Simulation summary

r2SCAN meta-GGA run on BaCuAs2O7 (space group P2_1/c, No. 14) finished: shear elastic modulus = 29.2 GPa, tensile modulus = 74.5 GPa, ν = 0.28, volumetric mass density = 4.79 g/cc, bulk modulus = 50.8 GPa, universal anisotropy index (5G_V/G_R + K_V/K_R − 6) = 1.5
r2SCAN+U run on Pb2Mn2CrO9 (space group P-1, No. 2) finished: shear elastic modulus = 34.1 GPa, tensile modulus = 87.5 GPa, ν = 0.28, volumetric mass density = 6.51 g/cc, bulk modulus = 58.0 GPa, universal anisotropy index (5G_V/G_R + K_V/K_R − 6) = 1.9
r2SCAN meta-GGA run on TiTa2Ir3 (space group Cmmm, No. 65) finished: shear elastic modulus = 103 GPa, tensile modulus = 276 GPa, ν = 0.34, volumetric mass density = 17.6 g/cc, bulk modulus = 278 GPa, universal anisotropy index (5G_V/G_R + K_V/K_R − 6) = 0.56
r2SCAN meta-GGA run on K2PbO3 (space group P6_3/mcm, No. 193) finished: shear elastic modulus = 33.5 GPa, tensile modulus = 86.6 GPa, ν = 0.29, volumetric mass density = 5.70 g/cc, bulk modulus = 67.9 GPa, universal anisotropy index (5G_V/G_R + K_V/K_R − 6) = 0.83
r2SCAN meta-GGA run on Ti2V2C3 (space group C2/m, No. 12) finished: shear elastic modulus = 157 GPa, tensile modulus = 378 GPa, ν = 0.21, volumetric mass density = 5.14 g/cc, bulk modulus = 213 GPa, universal anisotropy index (5G_V/G_R + K_V/K_R − 6) = 0.19
r2SCAN meta-GGA run on Pd4Pt3P2 (space group P-1) finished: shear elastic modulus = 37.5 GPa, tensile modulus = 105 GPa, ν = 0.40, volumetric mass density = 12.7 g/cc, bulk modulus = 174 GPa, universal anisotropy index (5G_V/G_R + K_V/K_R − 6) = 2.8
r2SCAN meta-GGA run on DyNi2B2C (space group I4/mmm, No. 139) finished: shear elastic modulus = 81.3 GPa, tensile modulus = 214 GPa, ν = 0.32, volumetric mass density = 8.11 g/cc, bulk modulus = 197 GPa, universal anisotropy index (5G_V/G_R + K_V/K_R − 6) = 0.43; vs measured: bulk modulus = 200 GPa
r2SCAN meta-GGA run on YZr2Zn3 (space group P4/mmm) finished: shear elastic modulus = 44.8 GPa, tensile modulus = 116 GPa, ν = 0.30, volumetric mass density = 6.60 g/cc, bulk modulus = 94.4 GPa, universal anisotropy index (5G_V/G_R + K_V/K_R − 6) = 1.1
r2SCAN+U run on AlVAsO6 (space group P4_2nm, No. 102) finished: shear elastic modulus = 155 GPa, tensile modulus = 385 GPa, ν = 0.24, volumetric mass density = 4.98 g/cc, bulk modulus = 248 GPa, universal anisotropy index (5G_V/G_R + K_V/K_R − 6) = 0.78
r2SCAN meta-GGA run on Zr2InAl (space group P4/mmm) finished: shear elastic modulus = 56.6 GPa, tensile modulus = 144 GPa, ν = 0.27, volumetric mass density = 6.54 g/cc, bulk modulus = 104 GPa, universal anisotropy index (5G_V/G_R + K_V/K_R − 6) = 0.88
r2SCAN+U run on ZnMnWO6 (space group P4_2nm, No. 102) finished: shear elastic modulus = 96.3 GPa, tensile modulus = 251 GPa, ν = 0.30, volumetric mass density = 7.11 g/cc, bulk modulus = 210 GPa, universal anisotropy index (5G_V/G_R + K_V/K_R − 6) = 1.3
r2SCAN+rVV10 run on BaSrSb4 (space group Pm, No. 6) finished: shear elastic modulus = 17.5 GPa, tensile modulus = 45.2 GPa, ν = 0.29, volumetric mass density = 5.87 g/cc, bulk modulus = 34.2 GPa, universal anisotropy index (5G_V/G_R + K_V/K_R − 6) = 1.7
r2SCAN meta-GGA run on Ba3Ni2Zn4 (space group C2/m, No. 12) finished: shear elastic modulus = 11.2 GPa, tensile modulus = 30.5 GPa, ν = 0.36, volumetric mass density = 5.79 g/cc, bulk modulus = 35.7 GPa, universal anisotropy index (5G_V/G_R + K_V/K_R − 6) = 0.40
r2SCAN meta-GGA run on Zr5Ru4In (space group P4/mmm) finished: shear elastic modulus = 68.8 GPa, tensile modulus = 180 GPa, ν = 0.30, volumetric mass density = 8.84 g/cc, bulk modulus = 149 GPa, universal anisotropy index (5G_V/G_R + K_V/K_R − 6) = 0.72
r2SCAN meta-GGA run on La6O5N (space group C2/m) finished: shear elastic modulus = 66.4 GPa, tensile modulus = 171 GPa, ν = 0.29, volumetric mass density = 7.42 g/cc, bulk modulus = 133 GPa, universal anisotropy index (5G_V/G_R + K_V/K_R − 6) = 0.34
r2SCAN meta-GGA run on K3PdH5 (space group P4/mbm, No. 127) finished: shear elastic modulus = 10.3 GPa, tensile modulus = 26.0 GPa, ν = 0.27, volumetric mass density = 2.43 g/cc, bulk modulus = 18.6 GPa, universal anisotropy index (5G_V/G_R + K_V/K_R − 6) = 0.33
r2SCAN meta-GGA run on Y2RuZn6 (space group P-3m1, No. 164) finished: shear elastic modulus = 22.8 GPa, tensile modulus = 63.5 GPa, ν = 0.39, volumetric mass density = 7.12 g/cc, bulk modulus = 95.2 GPa, universal anisotropy index (5G_V/G_R + K_V/K_R − 6) = 18
r2SCAN meta-GGA run on SrAu3Ga (space group P63/mmc) finished: shear elastic modulus = 18.9 GPa, tensile modulus = 52.4 GPa, ν = 0.39, volumetric mass density = 11.3 g/cc, bulk modulus = 75.3 GPa, universal anisotropy index (5G_V/G_R + K_V/K_R − 6) = 0.23
r2SCAN+U run on BaMnP2O7 (space group P21/c) finished: shear elastic modulus = 32.3 GPa, tensile modulus = 82.3 GPa, ν = 0.27, volumetric mass density = 3.92 g/cc, bulk modulus = 59.1 GPa, universal anisotropy index (5G_V/G_R + K_V/K_R − 6) = 0.50
r2SCAN+rVV10 run on HgCN2 (space group P2_1/c, No. 14) finished: shear elastic modulus = 12.0 GPa, tensile modulus = 33.0 GPa, ν = 0.37, volumetric mass density = 6.65 g/cc, bulk modulus = 36.6 GPa, universal anisotropy index (5G_V/G_R + K_V/K_R − 6) = 5.2
r2SCAN meta-GGA run on HfCoNi2 (space group P4/mmm, No. 123) finished: shear elastic modulus = 102 GPa, tensile modulus = 261 GPa, ν = 0.28, volumetric mass density = 11.7 g/cc, bulk modulus = 193 GPa, universal anisotropy index (5G_V/G_R + K_V/K_R − 6) = 0.46
r2SCAN meta-GGA run on Pd4BBi (space group C2/c, No. 15) finished: shear elastic modulus = 30.0 GPa, tensile modulus = 83.7 GPa, ν = 0.39, volumetric mass density = 11.4 g/cc, bulk modulus = 132 GPa, universal anisotropy index (5G_V/G_R + K_V/K_R − 6) = 1.5
r2SCAN+rVV10 run on ThTe (space group Pm-3m) finished: shear elastic modulus = 57.4 GPa, tensile modulus = 142 GPa, ν = 0.24, volumetric mass density = 10.5 g/cc, bulk modulus = 90.7 GPa, universal anisotropy index (5G_V/G_R + K_V/K_R − 6) = 0.02; vs measured: density = 10.61 g/cm³ (CsCl type, X-ray density), bulk modulus = 102 GPa (high-pressure X-ray diffraction)
r2SCAN meta-GGA run on K3LiSi4 (space group Pnma, No. 62) finished: shear elastic modulus = 8.0 GPa, tensile modulus = 21.3 GPa, ν = 0.32, volumetric mass density = 1.72 g/cc, bulk modulus = 19.9 GPa, universal anisotropy index (5G_V/G_R + K_V/K_R − 6) = 0.83
r2SCAN meta-GGA run on Fe2AuAl3 (space group P4/mmm) finished: shear elastic modulus = 71.6 GPa, tensile modulus = 181 GPa, ν = 0.26, volumetric mass density = 8.09 g/cc, bulk modulus = 128 GPa, universal anisotropy index (5G_V/G_R + K_V/K_R − 6) = 0.54
r2SCAN meta-GGA run on Y5SiSe4 (space group I4/m, No. 87) finished: shear elastic modulus = 47.5 GPa, tensile modulus = 119 GPa, ν = 0.25, volumetric mass density = 5.40 g/cc, bulk modulus = 78.7 GPa, universal anisotropy index (5G_V/G_R + K_V/K_R − 6) = 1.0
r2SCAN meta-GGA run on Y2PdCu3Ga4 (space group P-4m2, No. 115) finished: shear elastic modulus = 37.8 GPa, tensile modulus = 101 GPa, ν = 0.34, volumetric mass density = 7.31 g/cc, bulk modulus = 107 GPa, universal anisotropy index (5G_V/G_R + K_V/K_R − 6) = 0.87
r2SCAN+rVV10 run on ZnIn2Te2S2 (space group P1) finished: shear elastic modulus = 18.7 GPa, tensile modulus = 47.9 GPa, ν = 0.28, volumetric mass density = 5.12 g/cc, bulk modulus = 35.9 GPa, universal anisotropy index (5G_V/G_R + K_V/K_R − 6) = 1.9
r2SCAN meta-GGA run on HfTiAl2 (space group P4/mmm, No. 123) finished: shear elastic modulus = 73.3 GPa, tensile modulus = 182 GPa, ν = 0.24, volumetric mass density = 6.70 g/cc, bulk modulus = 118 GPa, universal anisotropy index (5G_V/G_R + K_V/K_R − 6) = 0.83
r2SCAN meta-GGA run on Ba2MgIn3Ge4 (space group P-4m2, No. 115) finished: shear elastic modulus = 18.0 GPa, tensile modulus = 47.9 GPa, ν = 0.33, volumetric mass density = 5.84 g/cc, bulk modulus = 47.8 GPa, universal anisotropy index (5G_V/G_R + K_V/K_R − 6) = 1.7
r2SCAN meta-GGA run on SrY2Mg9 (space group R-3m, No. 166) finished: shear elastic modulus = 25.7 GPa, tensile modulus = 62.9 GPa, ν = 0.22, volumetric mass density = 2.49 g/cc, bulk modulus = 37.7 GPa, universal anisotropy index (5G_V/G_R + K_V/K_R − 6) = 0.04
r2SCAN meta-GGA run on LiSrP (space group P6_3/mmc, No. 194) finished: shear elastic modulus = 39.8 GPa, tensile modulus = 93.4 GPa, ν = 0.17, volumetric mass density = 3.13 g/cc, bulk modulus = 47.2 GPa, universal anisotropy index (5G_V/G_R + K_V/K_R − 6) = 0.13